1. quartz (silica) in P3₂21, no. 154, (0001) surface, t_film = 9.1 Å: r2SCAN meta-GGA calculated band gap 4.22 eV [experiment: bulk SiO2 (quartz, P3121): band gap = 9.0 eV (approximate)]
2. TaNbC in P2/m, no. 10, Sn on the Ta site (site 1 of 2), 1-in-8 replacement: DFT (PBE) density of states within about 0.4 eV of the Fermi level 0.380 states/eV per atom
3. AlGaN₂ in P4̄m2, no. 115, (100) surface, t_film = 11.0 Å: r2SCAN meta-GGA surface energy 2.26 J/m²
4. molybdomenite (lead selenite), (001) surface, t_film = 19.2 Å: HSE06@PBE (remark: doubtful: the cells may differ in a second way, such as a distortion that only some of them made, so their differences needn't come from the stated change) calculated smallest direct gap 4.291 eV [experiment: bulk PbSeO3 (P21/m): band gap = 3.17 eV]
5. cobalt, (0001)-oriented film, thickness ≈ 14 Å, Ir substituted for the outermost Co: LDA (VWN) net magnetic moment 1.20 μB per atom
6. MgZnO₂ in P4/mmm, no. 123, (110) surface, t_film = 8.5 Å: PBE+D3 (remark: doubtful: it includes the strain energy of another functional's geometry) surface energy 1.09 J/m²
7. SnSiGe₂O₈ in Immm, no. 71: rigid-ion Morse (force field) volume 9.8 Å³ per atom
8. MnTiAsSb in P3m1, no. 156, (112̄0) surface, t_film = 7.5 Å: DFT (PBE) density of states within about 0.2 eV of the Fermi level 0.711 states/eV per atom, spin polarisation near the Fermi level 6.45 %, largest spin moment on one atom 3.514 μB
9. Li₂MnO₂F in Cc, no. 9, (010) surface, t_film = 8.7 Å: MACE-MPA-0 (machine-learned potential) surface energy 1.04 J/m²
10. MgCdZn6O8 in Cm: DFT (PBE) (remark: doubtful: it includes the strain energy of another functional's geometry) formation energy -1.51 eV per atom
11. MoSeTe in P-6m2, neutral Se-on-Te antisite, 24-atom cell: HSE06@PBE calculated widest gap near the Fermi level 0.990 eV, calculated gap between filled and empty levels 0.990 eV
12. rock-salt zinc oxide in Fm3̄m, no. 225, (110) surface, t_film = 9.2 Å: BLYP+D3 (remark: doubtful: the gap is so narrow that the bands may be crossed or inverted) calculated smallest direct gap 0.039 eV [experiment: bulk ZnO (wurtzite, P63mc): band gap = 3.4 eV (300 K)]
13. CdHgTe₂ in P4̄m2, no. 115, Au on the Hg site, 1-in-8 replacement: DFT (PBE) calculated gap between filled and empty levels 0.000 eV
14. Ga₂AlSb₃ in P3m1, no. 156, (112̄0) surface, t_film = 8.6 Å: SevenNet-0+D3(BJ) (machine-learned potential) surface energy 0.60 J/m²
15. L12 Fe₃Pd in Pm3̄m, no. 221, (111) surface, t_film = 6.5 Å: WC (remark: doubtful: it includes the strain energy of another functional's geometry) surface energy 2.15 J/m²
16. In₃Al₂P₅ in R3m, no. 160, (112̄0) surface, t_film = 6.1 Å: DFT (PBEsol) calculated smallest direct gap 0.657 eV [experiment: In3Al2P5 (alloy, P63mc): band gap = 2.23 eV (nanostructure, 300 K, photoluminescence)]